Simulation summary

Compound, Symmetry, Functional, Volume [Å³ per atom], expt.
Mn6Ni16Si7, Fm-3m, r2SCAN, 11.6, volume 11.96 Å³/atom (diffraction)
Zn₂La₄N, No. 12, r2SCAN, 26.1, -
PtPbTeO₆, No. 163, r2SCAN, 14.4, -
CaAgAl, Pnma, r2SCAN, 22.1, -
C₂₆H₁₈N₄, No. 2, r2SCAN+rVV10, 9.6, "volume 10.28 Å³/atom (299 K, diffraction)"
Ag₂Mg₃Y₂, No. 12, r2SCAN, 23.9, -
ZrHf₂B₆, No. 191, r2SCAN, 10.0, -
LuAsP4, P21/m, r2SCAN, 20.3, -
SnInAu₆, No. 139, r2SCAN, 19.2, -
La₆Ge₂Sb₃Te, No. 12, r2SCAN+rVV10, 33.2, -
K₂LiV₅O₁₄·5H₂O, No. 2, r2SCAN, 10.6, -
GaCoMg₂Sr, No. 123, r2SCAN, 22.5, -